Simulation summary

compound	space group	system	theory	remark	result	expt.
CrSi₂	No. 123	-	HSE06	not the ground state	bulk elastic modulus 154 GPa	CrSi2 (P6222): bulk modulus = 172 GPa (single crystal)
BaN₂	No. 139	with the lattice vectors of SrN₂	r2SCAN	-	average nearest-neighbor distance ⟨d_NN⟩ 1.661 Å; average distance from the Ba site to its 10 nearest neighbors 2.717 Å	-
ZrTiTa₂Mo₆	No. 38	(001) plane strained biaxially by -1.5%	PET-OMat-S (machine-learned potential)	-	strain energy 5.534 meV atom⁻¹; average in-plane normal stress (+ tensile, − compressive) -3.582 GPa	-
ZnTi₂Mo	No. 123	-	HSE06	doubtful: it includes the strain energy of another functional's geometry	ΔE_f -0.18 eV/atom	-
Sc₂InN₃	No. 71	under an applied pressure of 10 GPa	HSE06	-	calculated minimum direct energy gap 2.907 eV	-
CdMnSn	No. 129	-	r2SCAN	not the ground state; doubtful: it includes the strain energy of another functional's geometry	ΔE_f 0.00 eV/atom	-
Sc₂TiTe₄	No. 65	-	r2SCAN	-	magnetic moment per atom 0.21 μ_B/atom	-
TiRhBi	No. 216	-	LDA	-	min. optical phonon freq. at Γ (imag. as negative) 184.5 cm-1	-
ScCuO₂	No. 113	-	GW (G₀W₀@r²SCAN)	-	calculated minimum direct energy gap 1.772 eV	ScCuO2 (3-layer polytype, R-3m): optical gap = 3.88 eV (powder, UV-vis absorption spectra)
In₄N₂PAs	No. 6	-	PBEsol	-	volume 20.7 Å3/atom	-
Fr3HBrCl	C2/m	-	r²SCAN+D3(BJ)-ATM	doubtful	harmonic mean of the directional hole effective masses 7.075 mₑ	-
chalcopyrite In₀.₅Ga₀.₅Sb	-	-	optB88-vdW	doubtful: it includes the strain energy of another functional's geometry	ΔE_f -0.11 eV/atom	-
ordered CdS₀.₂₅Se₀.₇₅	No. 6	-	PET-OMat-S (machine-learned potential)	-	volume 28.9 Å3/atom	-
TiCo₃Al₂	No. 123	-	PBEsol+DMFT	-	largest long-lived d-shell local moment in the paramagnetic state 0.297 Bohr magnetons; largest instantaneous d-shell moment m_inst 1.593 Bohr magnetons; quasiparticle mass enhancement 1.545	-
RbKInF5	Pmmm	-	r2SCAN	doubtful	harmonic mean of the directional hole effective masses 3.949 mₑ	-
hcp Ag	No. 194	(112̄0) plane strained biaxially by -1%	PET-OMat-S (machine-learned potential)	-	volume 17.7 Å3/atom	unstrained Ag (P63/mmc): volume = 17.81 Å³/atom (diffraction)